Simulation summary

Ba₂CuMg (R3m) / MACE-MPA-0 (machine-learned potential) / elastic stiffness coefficient c44: 5.41 GPa / isotropic Poisson ratio (VRH): 0.262 / aggregate compressional wave velocity V_P: 2.196 km s⁻¹ / shear sound speed (polycrystalline): 1.248 km s⁻¹ / Debye temperature Θ_D from the average sound velocity: 119.1 K
Br₂HK (I4/mcm) / HISS / calculated band gap E_g: 6.14 eV
CoInK₂O₄ (Cm) / HSE / density ρ: 3.440 g cm⁻³ / mean distance to the closest neighbouring atom: 2.081 angstrom / lattice parameter along the a axis: 8.500 angstrom / unit cell dimension b: 11.65 angstrom / unit-cell edge length c: 6.518 angstrom / β angle of the conventional unit cell: 109.0 degrees
Cs2SnZn2Te4 (C2/m) / GGA-PBEsol / shear sound speed (polycrystalline): 1.580 km s⁻¹ / Debye temperature Θ_D from the average sound velocity: 160.3 K
Mg₄Se₃Te (Cm) / MACE-MPA-0 (machine-learned potential) / V/N: 28.9 Å^3/atom
As₂B₃InSb₂ (R3m) / r²SCAN / density of states within about 0.2 eV of the Fermi energy: 0.113 states/eV per atom
La2CdAl7 (P4mm) / HISS / V/N: 21.5 Å^3/atom
Ir₂Zn₃ (P3̄m1) / PET-OMat-S (machine-learned potential) / V/N: 16.2 Å^3/atom
Z-phase TaCrN (P4/nmm), +1% biaxial strain in the (100) plane / r²SCAN / V/N: 11.2 Å^3/atom
CrO₂S₃Sb₂ (I4/mmm) / HSE / density of states within about 0.2 eV of the Fermi energy: 0.256 states/eV per atom / spin polarization around the Fermi energy: 25.87 % / maximum local spin moment: 3.011 μ_B
Cu₄MgY (F4̄3m), on the lattice of MgYCo4 / HSE (remark: without LO-TO splitting) / ω_max(Γ): 259 cm^-1
C₂MoNbW₂ (Pm) / LDA (remark: doubtful: it includes the strain energy of another functional's geometry) / ΔH_f: -0.23 eV/atom
Gd2Co2Si5Ge (Amm2) / HISS / V/N: 15.5 Å^3/atom
Bi₆Ca₄O₁₃ (Amm2), at 20 GPa / LDA / calculated band gap E_g: 1.72 eV; vs lab value: Bi6Ca4O13 (Amm2) at ambient pressure: band gap = 2.82 eV (powder, diffuse reflectance)
Hf₃NV (Pm3̄m), on the lattice of Hf3TiN / r2SCAN+SOC / magnetic moment: 0.29 Bohr magnetons per atom
LaNiAs (P63/mmc) / PBEsol+SOC / calculated band gap E_g: 0.00 eV
CGeSi₈ (R3m), +1% biaxial strain in the (10-10) plane / GGA-PBEsol / frequency of the lowest Γ-point optical mode (negative values denote imaginary frequencies): 68.78 cm^-1
Ca₂Ga₃Ge (Cm) / BLYP (remark: doubtful: it includes the strain energy of another functional's geometry) / ΔH_f: -0.44 eV/atom
MoFeCoSi (F-43m) / PET-OMat-S (machine-learned potential) / V/N: 12.2 Å^3/atom
Cu₄Ge₂Ti₃ (P6̄2m) / r²SCAN / lattice parameter along the a axis: 6.159 angstrom / unit-cell edge length c: 3.832 angstrom / density ρ: 7.163 g cm⁻³ / mean distance to the closest neighbouring atom: 2.446 angstrom
CCa₂IrZn (P4/mmm) / vdW-DF-cx / ΔH_f: -0.27 eV/atom
Ta₂O₅ (tantala) (C2/m) / LDA (remark: doubtful: a label or description may not fit the structure that was computed) / calculated band gap E_g: 3.12 eV; vs lab value: Ta2O5 (phase not stated): band gap = 4.0 eV (n-type)
TaTiW₂ (F4̄3m) / BEEF-vdW / bulk elastic modulus: 222 GPa
CsPdH3 (P63/mmc) / r²SCAN / ΔH_f: -0.24 eV/atom
CaSnTe₂ (P4/mmm), -1.5% biaxial strain in the (001) plane / PET-OMat-S (machine-learned potential) / V/N: 32.1 Å^3/atom
NbO₆SnTa (Cm), -1% biaxial strain in the (001) plane / HSE / ε_zz (z normal to the (001) plane): 1.528 %
Al₄InP₅ (I4̄m2) / r2SCAN+D3(BJ) / frequency of the lowest Γ-point optical mode (negative values denote imaginary frequencies): 73.24 cm^-1 / mean clamped-ion dielectric constant: 7.687 / static refractive index n(0) averaged over directions: 2.773
NbAg4 (I4/m) / GGA-PBEsol / elastic stiffness coefficient c33: 174.6 GPa / elastic stiffness coefficient c44: 56.00 GPa / largest normal-mode wavenumber at the simulation cell's Brillouin-zone center: 186.3 cm^-1 / isotropic Poisson ratio (VRH): 0.378 / aggregate compressional wave velocity V_P: 4.304 km s⁻¹ / shear sound speed (polycrystalline): 1.903 km s⁻¹
Ta2GaC MAX phase (P63/mmc), -1.2% uniaxial strain along [1-100] / OFR2 / density of states within about 0.2 eV of the Fermi energy: 0.374 states/eV per atom
Ag₅BrI₄ (I4/mmm), +2% biaxial strain in the (110) plane, other dimensions held / AM05 / E(ε) − E(0): 6.037 meV per atom / direction-averaged in-plane stress σ_ip (positive for tension): 1.660 GPa
Si3GeSn2 (I-4m2) / PBEsol on HSE06 bands + SOC (remark: doubtful) / isotropic average of the electron mobility at T = 300 K: 5325 cm² V⁻¹ s⁻¹ / μ_e in the basal plane at 300 K: 6288 cm² V⁻¹ s⁻¹ / c-axis electron mobility at 300 K: 3400 cm² V⁻¹ s⁻¹ / average electron mobility μ_e parallel to the strain plane at 300 K: 6288 cm² V⁻¹ s⁻¹ / electron mobility μ_e normal to the strain plane at 300 K: 3400 cm² V⁻¹ s⁻¹
Cd₃MgSe₂Te₂ (P3m1) / r²SCAN / calculated smallest direct gap: 0.990 eV